Simulation summary

cubic SrF2 (Fm-3m, no. 225) | GGA-PBEsol | ε_s: 7.1; vs experimental value: static permittivity 6.5 (fluorite, 298 K)
CsAlMo2O8 (P-3m1, no. 164) | GGA-PBEsol | ε_s: 6.4
perovskite KZnF3, under uniaxial strain of +1% in the [001] direction | GGA-PBEsol | ε_s: 9.8; vs experimental value: unstrained KZnF3 (Pm-3m): static permittivity 8.6 (single crystal, infrared reflectivity at room temperature)
InScN2 (Cm) | GGA-PBEsol | ε_s: 12.9
delafossite LuAgO2, under uniaxial strain of +0.5% in the [11-20] direction | GGA-PBEsol | ε_s: 11.1
cubic AlP, under uniaxial strain of -1.6% in the [110] direction | GGA-PBEsol | ε_s: 10.5; vs experimental value: unstrained AlP (zincblende, F-43m): static permittivity 9.8 (298 K)
ZnTe (F-43m, no. 216), under uniaxial strain of -4.5% in the [110] direction | r²SCAN | ε_s: 10.3; vs experimental value: unstrained ZnTe (cubic, F-43m): static permittivity 10.4 (300 K)
MgZnO2 (R-3m, no. 166), biaxially strained by -4.5% in the (0001) plane, cell otherwise fixed | GGA-PBEsol | ε_s: 11.7